Calculated properties

* antifluorite magnesium plumbide, under 4 GPa pressure: PBE+D3(BJ) volume per atom 24 Å^3/atom [expt.: Mg2Pb (Fm-3m) at ambient pressure: volume 26.62 Å³/atom (diffraction)]
* Sn3PtS7Se (space group R3m), -0.5% uniaxial strain along [0001]: PW91 calculated energy band gap 0.8 eV
* lithium manganese cadmium silicide Li<sub>2</sub>MnCd<sub>2</sub>Si<sub>3</sub> (space group Pn-3m, no. 224): PBE lattice parameter a 6.518 Å
* cubic strontium fluoride (space group Fm-3m, no. 225): HSE06@PBE calculated energy band gap 9.1 eV
* indium fluoride (InF<sub>3</sub>) (space group Pm-3m, no. 221), (110) plane strained biaxially by -2%: LDA volume per atom 17 Å^3/atom [expt.: unstrained InF3 (R-3c): volume 15.19 Å³/atom (diffraction)]
* Heusler MnNi<sub>2</sub>Sn: PBEsol volume per atom 13 Å^3/atom [expt.: volume 13.91 Å³/atom (diffraction)]
* L11 NiCu (space group R-3m), -1% biaxial strain in the (0001) plane: LDA (remark: doubtful) magnetization M 0.0 μB per atom
* Cu2SSe (space group P3m1), +1.5% biaxial strain in the (0001) plane, other dimensions held: PET-OMat-S (machine-learned potential) strain energy E<sub>s</sub> 4.963 meV/atom, mean in-plane stress (negative in compression) 2.764 GPa
* 2H-tin disulfide, (0001) biaxial strain, ε<sub>∥</sub> = +3%, ε<sub>⊥</sub> = 0: PBE+D3(BJ) wavenumber of the lowest-lying optical phonon at the Brillouin zone centre (negative if imaginary) 186.9 cm^-1
* Mg<sub>2</sub>HfGeO<sub>6</sub> (space group R3, no. 146): SevenNet-0 (machine-learned potential) volume per atom 11 Å^3/atom
* Ni<sub>3</sub>Ga<sub>4</sub>B<sub>3</sub>O<sub>15</sub> (space group P1, no. 1): PBE+U volume per atom 12 Å^3/atom
* zirconium titanium nitride Zr<sub>2</sub>TiN<sub>3</sub> (space group P2/m, no. 10): PET-MAD-S 1.6 (machine-learned potential) shear modulus (VRH average) 137.5 GPa, Young's modulus (Voigt–Reuss–Hill average) 342.6 GPa, Γ-point frequency of the computational cell's topmost phonon branch 565.2 cm^-1, ΔE relative to the P21/m configuration 9.012 meV/atom
* TaSiC<sub>2</sub> (space group P-4m2, no. 115): PBE wavenumber of the lowest-lying optical phonon at the Brillouin zone centre (negative if imaginary) 192.5 cm^-1
* ordered Ge<sub>0.2</sub>Si<sub>0.8</sub>C (space group P3m1, no. 156): PBE directional harmonic mean hole mass ⟨1/m<sub>h</sub>*⟩⁻¹ 0.573 m₀
* GaB<sub>2</sub>N<sub>2</sub>P (space group P3m1, no. 156), under 15 GPa pressure: PW91 m<sub>e</sub>* 0.40 m₀
* MgIn<sub>2</sub>SiO<sub>6</sub> (space group P-6m2, no. 187): PBE enthalpy of formation -1.9 eV atom⁻¹